Experiment gives LaMnO3 (Pnma) a band gap of 1.1 eV (approximate, p-type) and an ordered moment of 3.9 μB (perovskite, for Mn). Within LC-ωPBE, orthorhombic LaMnO₃ (remark: doubtful: it relaxed to a cell whose proportions differ from the given one's by over 8%) is found to have a calculated max. energy gap near E_F of 6.492 eV, a calculated E_LUMO − E_HOMO of 6.492 eV and a maximum site-projected spin moment of 3.436 μ_B.

A (110) slab of ScPt₂In (thickness t ≈ 7 Å) was studied in HSE, where its calculated E_g equals 0.00 eV.

Experiment gives Cu2MnSiS4 (orthorhombic, Pmn21) a density of 3.8 g/cm³. Within GGA-PBEsol, Cu₂MnSiS₄ [I-42m, no. 121] is found to have a lattice parameter along the a axis of 5.283 Å, a c of 10.18 Å, a ρ of 3.953 g cm⁻³, an average nearest-neighbor distance of 2.208 Å and a minimum atomic pair distance r_min of 2.152 Å.

A Sc-on-Y substitution (next to 3 Bi, 2 Ga and 10 Y) in Y₁₀Ga₃Bi₃ [P-62m, no. 189] (on 1 of 20 sublattice sites) was studied in r²SCAN+SOC (remark: doubtful: it includes the strain energy of another functional's geometry), where its substitutional energy equals 0.32 eV.

Experiment gives Li2NbF6 (P-31m) a volume of 10.95 Å³/atom (diffraction). Li₂NbF₆ [P-31m, no. 162] was studied in GGA-PBEsol, where its mean atomic volume equals 10.8 Å^3/atom.

Within GGA-PBEsol, the (110) surface of Nb3V [Fm-3m] (4.5 Å film) is found to have a surface energy per unit area of 2.35 J/m^2.

Zn₂SnGeAsSb₃ [P1, no. 1] was studied in r²SCAN, where its enthalpy of mixing ΔH_mix from the C2 end members Zn₂Sn₂AsSb₃ and Zn₂Ge₂AsSb₃ equals 5.659 meV per atom.

The (100) facet of ordered Cd₀.₂Zn₀.₈S [Imm2, no. 44] (t_film = 7.7 Å) was studied in GGA-PBEsol, where its ionization energy equals 6.05 eV.

CdZn₃S₃Se [Cm, no. 8] was studied in PET-OMat-S (machine-learned potential), where its lowest Γ-point phonon frequency excluding acoustic modes (imaginary reported as negative) equals 52.53 cm-1.

Within Stillinger-Weber (force field), the (11-20) surface of Hg2ZnSe3 [P3m1] (10.5 Å film) is found to have a surface energy per unit area of 0.62 J/m^2.

Within HSE, the (110) facet of FeIrCo₄ [Pmmm, no. 47] (t_film = 8.2 Å) (remark: not the ground state) is found to have a net magnetization of 1.98 μB per atom.

B3P2N [Cmcm] was studied in GFN1-xTB (tight binding), where its mean atomic volume equals 13.1 Å^3/atom.